First-principles data

Compound & Symmetry & Case & Theory & Remark & Result & measured \\
\hline
ordered ZnS$_{0.5}$Se$_{0.5}$ & P$\bar{4}$m2 & -2.4% biaxial strain in the (001) plane, other dimensions held & HSE06@PBE & - & computed minimum direct band gap 2.920 eV & - \\
SbVSe$_4$ & P$\bar{6}$m2 & - & PBE+D3(BJ) & - & ρ$_{calc}$ 6.072 g/cm^3; mean nearest-neighbor separation 2.653 Å; unit cell dimension a 3.465 Å; c-axis lattice parameter 12.85 Å; avg. NN distance at the Se site (3 neighbors) 2.653 Å & - \\
ordered WS$_{0.75}$Se$_{1.25}$ & P3m1 & P3m1 order with 15% unlike pairs & PBE & doubtful: it includes the strain energy of another functional's geometry & formation enthalpy -0.65 eV atom⁻¹ & - \\
ordered Cd$_{0.75}$Zn$_{0.25}$S$_{0.75}$Se$_{0.25}$ & P3m1 & - & PET-OMat-S (machine-learned potential) & - & volume 25.5 A^3/atom & - \\
Sn$_7$C & P$\bar{4}$3m & -4.5% biaxial strain in the (001) plane, other dimensions held & GFN1-xTB (tight binding) & - & lowest Γ-point phonon frequency excluding acoustic modes (imaginary reported as negative) -94.85 1/cm & - \\
4H-MnBaO$_3$ & P6$_3$/mmc & - & HSE06 & not the ground state & maximum spin magnetic moment on a single atom 2.947 μB & MnBaO3 (P63cm): ordered moment 1.31 μB (for Mn, at 1.7 K, by neutron diffraction, on a powder) \\
FePtPdNi & Pmmm & - & EAM (force field) & - & VRH shear modulus G 52.18 GPa; VRH Young's modulus 143.7 GPa; Poisson's ratio (Hill) 0.377; longitudinal sound speed in the polycrystalline material 4.431 km s⁻¹; speed of sound (shear waves, polycrystal) 1.972 km s⁻¹; Debye characteristic temperature from elastic data 282.7 K & - \\
Sn$_2$AuNi$_5$ & Amm2 & - & PBEsol & - & ρ$_{calc}$ 11.26 g/cm^3; mean nearest-neighbor separation 2.569 Å; unit cell dimension a 4.303 Å; cell length b 5.481 Å; c-axis lattice parameter 9.102 Å; avg. NN distance at the Ni site (12 neighbors) 2.663 Å & - \\
SnGeSiS$_6$ & Cc & -1% biaxial strain in the (001) plane & r2SCAN & - & strain energy 0.717 meV atom⁻¹; mean in-plane stress (negative in compression) -0.391 GPa & - \\
GaSbSTe2 & Pm & - & MACE-MPA-0 (machine-learned potential) & - & volume 31.5 A^3/atom & - \\
Nb$_2$Se$_5$ & I4/mmm & at 4 GPa & PBEsol & - & computed E$_{gap}$ 0.00 eV & - \\
InAuSSe & P3m1 & - & r2SCAN+D3(BJ) & - & computed E$_{gap}$ 0.00 eV & - \\
AlCuSb$_4$O$_{12}$ & P2/m & - & SevenNet-l3i5 (machine-learned potential) & without LO-TO splitting & highest phonon wavenumber at q = 0 (without LO–TO splitting) 625 1/cm & - \\
BiZn & Pbca & - & PBEsol & - & unit cell dimension a 6.378 Å; cell length b 7.946 Å; c-axis lattice parameter 8.294 Å; ρ$_{calc}$ 8.670 g/cm^3; mean nearest-neighbor separation 2.686 Å & - \\
B2 AgCl & - & - & PBEsol & - & volume 18.2 A^3/atom & AgCl (Fm-3m): volume 21.33 Å³/atom (diffraction) \\
PtMn$_3$ & P6$_3$/mmc & +4.5% uniaxial strain along [1-100] & PBE & doubtful: it includes the strain energy of another functional's geometry & strain energy 2.699 meV atom⁻¹ & - \\
TiSiC$_2$ & R3m & on the lattice of ZrSiC2 & PBEsol & - & computed E$_{gap}$ 1.14 eV & - \\
MoTa$_2$HfC$_4$ & R3m & - & LDA & - & density of states N(E) averaged over approximately E$_F$ ± 0.2 eV 0.308 states/eV per atom & - \\
AuFeV$_2$ & P4/mmm & at 12 GPa & PBEsol & - & unit cell dimension a 3.076 Å; c-axis lattice parameter 5.357 Å; ρ$_{calc}$ 11.62 g/cm^3; mean nearest-neighbor separation 2.403 Å; smallest first-neighbour distance of iron 2.448 Å; longest Fe–neighbour distance in the first coordination sphere 2.679 Å & - \\
NiFe$_2$Na$_3$O$_6$ & C2/m & - & r2SCAN & - & maximum spin magnetic moment on a single atom 3.930 μB & - \\
GdVO4 & I41/amd & -1% biaxial strain in the (110) plane & PET-OMat-S (machine-learned potential) & - & strain energy 1.566 meV atom⁻¹; mean in-plane stress (negative in compression) -1.753 GPa & - \\
ordered GaAs$_{0.25}$Sb$_{0.75}$ & Amm2 & - & PBE+D3(BJ) & - & volume 27.7 A^3/atom & - \\
Rb$_2$PNO$_6$ & Pm & - & vdW-DF-cx & - & electron effective mass 1.24 mₑ & - \\
ordered Cd$_{0.25}$Zn$_{0.75}$O & P3m1 & -0.75% biaxial strain in the (0001) plane & PBE & - & volume 13.4 A^3/atom & - \\
inverse perovskite PbBa$_3$O & Pm$\bar{3}$m & - & PBE+D3(BJ) & - & volume 32.7 A^3/atom & volume 32.54 Å³/atom (diffraction) \\
SnTi$_2$Ba$_3$O$_9$ & Cmmm & +1.5% biaxial strain in the (010) plane & SevenNet-0 (machine-learned potential) & - & strain energy 5.846 meV atom⁻¹; mean in-plane stress (negative in compression) 4.453 GPa & - \\
BSbO4 & P6422 & - & PBEsol+D3 & doubtful & hole effective mass (harmonic mean over directions) 2.368 mₑ & - \\
ordered In$_{0.2}$Ga$_{0.6}$Al$_{0.2}$P & R3m & +0.75% biaxial strain in the (0001) plane & r2SCAN & - & strain along the (0001) plane normal -0.345 % & - \\
ordered HgSe$_{0.75}$S$_{0.25}$ & P$\bar{4}$3m & on the lattice of Cd4Se3S & rev-vdW-DF2 & without LO-TO splitting & highest phonon wavenumber at q = 0 (without LO–TO splitting) 241 1/cm & - \\
1T-TiSe$_2$ & P$\bar{3}$m1 & -2.4% biaxial strain in the (0001) plane & LDA & without LO-TO splitting & highest phonon wavenumber at q = 0 (without LO–TO splitting) 327 1/cm & - \\
SnS$_2$ & - & 2D sheet & LDA & - & formation enthalpy -0.45 eV atom⁻¹ & - \\
BiCuO$_3$ & R$\bar{3}$c & - & PBE & - & formation enthalpy -0.70 eV atom⁻¹ & - \\